1. LaRu2As2 (I4/mmm): r2SCAN atomic volume 19 Å³ per atom
2. ZnInGeAs3 (#20), temperature: 300: r²SCAN+rVV10 phonon thermal conductivity along the c axis at 300 K from r2SCAN Boltzmann transport calculations 13.31 W/(m·K)
3. FeCo3Si8 (#221), spin-orbit: if heavy: r²SCAN with the coupling to phonons electronic heat capacity coefficient calculated with r2SCAN, after any correction for spin-orbit interaction 21.72 mJ/(mol K²)
4. CrCl2 (#58): r2SCAN ω_max(Γ) without LO-TO splitting 343 cm-1, strength of the most intense infrared absorption line normalised to the summed strength of all lines 57 %, integrated molar absorption coefficient of the strongest IR line 224 km/mol per formula unit, volume-normalized sum of all IR mode intensities 5.63 km/mol per Å³, position of the strongest IR band 303 cm-1
5. perovskite NaMnF3: r²SCAN+U atomic volume 13 Å³ per atom [observed: volume = 12.76 Å³/atom (diffraction)]
6. W2MoO9 (P2): HSE06 atomic volume 14 Å³ per atom
7. Pb2TiSnO6 (#146): r2SCAN magnetic moment 0.0 μB per atom
8. BaHg2ZnTe4 (I-42m): r²SCAN+rVV10 magnetic moment 0.0 μB per atom
9. Ti5VC3N3 (#12): r2SCAN atomic volume 10 Å³ per atom
10. CoAsS (Pbca), (001) surface, no spin: r2SCAN VBM depth below vacuum 5.5 eV
11. Na2Ti3O7 (#11): r²SCAN+U bulk modulus B0 104 GPa
12. Ni2B (I4/mcm): r2SCAN crystallographic density Dx 8.32 g/cc, formation energy with respect to competing phases -20 meV/atom, cohesion energy 5.45 eV atom⁻¹, total density of states (TDOS) at EF 0.57 per eV per atom [observed: density = 7.9 g/cm³ (CuAl2 type)]